Computed values

Task: estimate the r²SCAN+rVV10 result for monoclinic RhTeCl [C2/m, no. 12].
Answer: atomic volume 23.3 Å³ per atom

Task: estimate the DFT-r2SCAN result for tetragonal Cu2SrP4 [I4/mmm, no. 139].
Answer: atomic volume 18.4 Å³ per atom

Task: estimate the DFT-r2SCAN result for Hf7Ti5Sb4As2 [Immm].
Answer: atomic volume 19.4 Å³ per atom

Task: estimate the r²SCAN+rVV10 result for orthorhombic Bi2Au3K3 [Cmce, no. 64].
Answer: atomic volume 33.5 Å³ per atom

Q: What does r²SCANh give for trigonal AlSrGeH [P3m1, no. 156]?
A: The atomic volume is 19.6 Å³ per atom.

Q: What does r²SCAN+U give for monoclinic CoNi2Cu2O5 [C2/m, no. 12]?
A: The atomic volume is 9.6 Å³ per atom.

Task: estimate the r²SCAN+D4 result for triclinic chlorine(IV) oxide [P-1, no. 2].
Answer: atomic volume 15.7 Å³ per atom

Task: estimate the DFT-r2SCAN result for monoclinic PdLa2H3O2 [C2/m, no. 12].
Answer: atomic volume 14.0 Å³ per atom

Task: estimate the DFT-r2SCAN result for cubic BiHgBaRb [F-43m, no. 216].
Answer: atomic volume 39.1 Å³ per atom

Task: estimate the r²SCANh result for rhombohedral BiLuO3 [R3c, no. 161].
Answer: atomic volume 15.3 Å³ per atom

Q: What does DFT-PBEsol give for rhombohedral copper chromium disulfide [R3m, no. 160]?
A: The atomic volume is 15.3 Å³ per atom.
Experimentally, it has a volume of 16.35 Å³/atom (diffraction).

Q: What does DFT-r2SCAN give for orthorhombic Al2Ni5Lu12 [Imm2, no. 44]?
A: The atomic volume is 22.2 Å³ per atom.

Task: estimate the DFT-r2SCAN result for trigonal CdPbTeO6 [P312, no. 149].
Answer: atomic volume 13.5 Å³ per atom

Task: estimate the DFT-r2SCAN result for Cs2AuRhO4 [Amm2].
Answer: atomic volume 24.6 Å³ per atom

Task: estimate the r²SCAN+U result for orthorhombic VPdSiO5 [Cmme, no. 67].
Answer: atomic volume 11.7 Å³ per atom

Task: estimate the r²SCAN+rVV10 result for orthorhombic NO2VF6 [Cmmm, no. 65].
Answer: atomic volume 11.9 Å³ per atom

Task: estimate the r²SCAN+U+rVV10 result for rhombohedral Co3Rb4I12 [R-3m, no. 166].
Answer: atomic volume 37.4 Å³ per atom

Q: What does r²SCAN+U+rVV10 give for tetragonal V2LiF6 [P42/mnm, no. 136]?
A: The atomic volume is 11.1 Å³ per atom.

Q: What does r²SCAN+rVV10 give for monoclinic Hg2CuKI6 [C2, no. 5]?
A: The atomic volume is 41.5 Å³ per atom.

Q: What does DFT-r2SCAN give for monoclinic Mn7Cu4O16 [C2/m, no. 12]?
A: The atomic volume is 10.2 Å³ per atom.

Task: estimate the DFT-HSE06 result for diopside (calcium magnesium disilicate) [C2/c, no. 15].
Answer: atomic volume 11.1 Å³ per atom
In the lab, it shows a volume of 10.96 Å³/atom (297 K, diffraction).

Task: estimate the DFT-PBE result for MnP-type iridium monosilicide [Pnma, no. 62].
Answer: atomic volume 14.4 Å³ per atom
In experiments on it, the volume is 13.99 Å³/atom (diffraction).

Task: estimate the PBE+U result for rhombohedral manganese fluosilicate [R-3, no. 148].
Answer: atomic volume 13.2 Å³ per atom

Task: estimate the DFT-r2SCAN result for TiCrGe [P-62m].
Answer: atomic volume 15.1 Å³ per atom

Q: What does r²SCAN+rVV10 give for KPdAlBr6 [P-1]?
A: The atomic volume is 33.2 Å³ per atom.

Q: What does DFT-PBE give for PbI2 [Fd-3m]?
A: The atomic volume is 48.5 Å³ per atom.
Experiment gives PbI2 (R-3m) a volume of 41.84 Å³/atom (diffraction).

Task: estimate the r²SCAN+rVV10 result for cubic Fr2GeF6 [Fm-3m, no. 225].
Answer: atomic volume 20.6 Å³ per atom

Task: estimate the r²SCAN+D4 result for triclinic NbTiI5 [P-1, no. 2].
Answer: atomic volume 33.3 Å³ per atom

Q: What does DFT-r2SCAN give for Zr7Cu2Te2 [C2/m] (no spin)?
A: The atomic volume is 20.9 Å³ per atom.

Q: What does DFT-r2SCAN give for LiPrO2 [P4/mmm]?
A: The atomic volume is 12.5 Å³ per atom.

Task: estimate the DFT-PBE result for SrSiO3 [Cm].
Answer: atomic volume 15.3 Å³ per atom
Experimentally, SrSiO3 (C2/c) has a volume of 14.87 Å³/atom (293 K, diffraction).

Q: What does r²SCAN+U give for rhombohedral ReTiBa2O6 [R-3m, no. 166]?
A: The atomic volume is 13.0 Å³ per atom.